formula & space group & system & method & volume per atom [Å³/atom] & experiment \\
\hline
SnIn$_2$GeN$_4$ & I$\bar{4}$2m, tetragonal & - & HISS & 14.7 & - \\
Fe$_6$CoNi$_2$Pd$_3$ & C2/m, monoclinic & - & PET-OMat-S (machine-learned potential) & 12.6 & - \\
B3 AlAs & - & under biaxial strain of -2% in the (111) plane & r²SCAN & 22.2 & unstrained AlAs (F-43m): volume 22.67 Å³/atom (diffraction) \\
ordered InSe$_{0.75}$S$_{0.25}$ & R3m, rhombohedral & at p = 2 GPa & rVV10 & 28.1 & - \\